With GGA-PBEsol, we obtain for CdGe4Se5 (I4/mmm) an enthalpy of formation of -0.29 eV per atom.
With mBEEF, we obtain for CaRuO<sub>4</sub> (I4<sub>1</sub>/amd, #141) a magnetization M of 0.00 μ_B/atom.
Calculations on shandite-type Co<sub>3</sub>Sn<sub>2</sub>S<sub>2</sub> ((10-10) in-plane biaxial strain of -0.5%) with vdW-DF2 yield a magnetization M of 0.14 μ_B/atom. As measured, Co3Sn2S2 (R-3m) has a net moment of 0.129 μB/atom (roughly, at 2 K, by SQUID magnetometry, on a single crystal).
Calculations on Zn2UP2O10 (C2/m) with HSE yield a cell volume per atom of 13.0 A^3/atom.